DFT results

a (100)-oriented Ti3GaC4 surface (space group Pm-3m, no. 221) was studied in r2SCAN, where its γ_surf equals 1.5 J/m². NaMn(CO3)2 (space group P-1, no. 2) was studied in r²SCAN+U, where its mean free path at which the normalized cumulative κ_ph reaches 0.5 at 300 K in r²SCAN+U BTE calculations equals 13.1 nm and its four-phonon contribution to the total scattering rate of heat-carrying phonons at 300 K (BTE, r2SCAN+U) equals 13.0 %. a (101)-oriented CdZn2S3 surface (space group Cc, no. 9) was studied in r2SCAN, where its γ_surf equals 0.5 J/m². ZrNb2H6 (space group Immm, no. 71) was studied in r2SCAN, where its elastic shear modulus equals 64 GPa and its modulus of elasticity equals 171 GPa. a (0001)-oriented SmMn6Sn6 surface (space group P6/mmm, no. 191) was studied in r2SCAN, where its workfunction equals 4.7 eV. Li2Cd2O3 (space group R-3m, no. 166) (temperature: 300) was studied in r2SCAN, where its maximum directional lattice thermal conductivity at 300 K from the Boltzmann transport equation with r2SCAN equals 5.81 W/mK, its isotopically pure average lattice thermal conductivity at 300 K (r2SCAN, BTE) equals 5.35 W/mK, its fractional four-phonon contribution to the inverse lifetime of heat-carrying phonons at 300 K from Boltzmann transport theory at the r2SCAN level equals 6.8 %, its phonon MFP at 50% of cumulative κ_L at 300 K from the Boltzmann transport equation with r2SCAN equals 28.5 nm, its aa component of the lattice thermal conductivity tensor at 300 K (BTE with r2SCAN force constants) equals 5.81 W/mK and its b-axis lattice thermal conductivity at 300 K from the Boltzmann transport equation with r2SCAN equals 5.81 W/mK. Within r²SCAN+rVV10, gamma-SeO2 is found to have a crystal density of 4.42 g/cm^3, an energy relative to competing phases of -193 meV atom⁻¹ and a cohesion energy of 3.55 eV per atom. Experimentally, SeO2 (downeyite, P42/mbc) has a density of 4.15 g/cm³. CdInAlSe4 (space group I-4) was studied in TASK, where its calculated offset of the lowest direct gap above the band gap from the TASK meta-GGA equals 0.00 eV. Within HSE06, ordered Ga0.5Al0.5As0.5P0.5 (space group I2_12_12_1, no. 24) is found to have a calculated E_gap of 2.2 eV. Within PBEsol, Nd3CuSi3 (space group Imm2, no. 44) (remark: 4f levels left out) is found to have a calculated E_gap of 0.0 eV. Within r2SCAN, Mg4Nb2O9 (space group P-3c1) is found to have a volume per atom of 11 A^3/atom. As measured, it has a volume of 10.79 Å³/atom (diffraction). CuSbS (space group Pnma, no. 62) was studied in r2SCAN, where its E_f equals -0.2 eV per atom. Within r²SCAN+rVV10, with independent particles, CsPdBi (space group P2_1/m, no. 11) is found to have an extinction coefficient κ of the film at a wavelength of 193 nm of 1.24 and a thin-film refractive index (n) at λ = 193 nm of 1.23. Within time-dependent r²SCAN, MgCr4S8 (space group F-43m, no. 216) is found to have a TDDFT principal electron energy-loss peak position of 21.5 eV. HgAl4As4S (space group R3m, no. 160) (temperature: 300) was studied in Boltzmann equation in PET-MAD, on a structure that the potential relaxed and DFT didn't, where its average lattice thermal conductivity at 300 K from the Boltzmann transport equation with a machine-learned potential equals 9.08 W/mK, its highest principal lattice thermal conductivity at 300 K from the Peierls–Boltzmann equation with a machine-learned force field equals 12.57 W/mK, its min. principal κ_L (300 K, BTE, MLIP) equals 2.12 W/mK, its ratio of κ_L along the most conductive direction to that along the least conductive at 300 K (Boltzmann transport, ML interatomic potential) equals 5.93, its mean phonon thermal conductivity κ_ph at 300 K for isotopically pure material (Boltzmann transport, machine-learned force field) equals 9.09 W/mK and its mean frequency-normalised phonon linewidth at 300 K from MLIP-based Boltzmann transport equals 1.40 %. Within r²SCAN+rVV10, In6S7 (space group P21/m) is found to have an E_f of -0.7 eV per atom.